α-iron(III) oxide by BLYP => calculated band gap 0.55 eV [experiment: band gap = 2.2 eV (α, pure)]
1T-titanium disulfide [P-3m1] by PBE0 => calculated band gap 1.38 eV [experiment: band gap = 0.2 eV (approximate, degenerate semiconductor)]
Er3Al5O12 [Ia-3d] by DFT-HSE06 (remark: 4f levels left out) => calculated band gap 6.46 eV
VOCl [Pmmn], on the r2SCAN+U+rVV10 structure by r2SCANh => calculated band gap 2.30 eV [experiment: band gap = 2.0 eV]
tetragonal Tl2CdSnSe4 [I-42m] by HSE06+D3 => calculated band gap 0.94 eV [experiment: band gap = 1.39 eV (optical)]
tetragonal Rb2Cu2TiS4 [P42/mcm], geometry: r2SCAN by DD-RSH-CAM with spin-orbit coupling => calculated band gap 3.59 eV [experiment: band gap = 2.19 eV (optical absorption)]
cubic ZnSc2S4 [Fd-3m] by BLYP => calculated band gap 0.68 eV [experiment: band gap = 2.1 eV (powder, 300 K, optical)]
La2Ti2O7 [P21], on the r2SCAN structure by TASK => calculated band gap 3.72 eV [experiment: optical gap = 4.05 eV (from a Tauc plot, at an unstated temperature, by diffuse reflectance, on a powder)]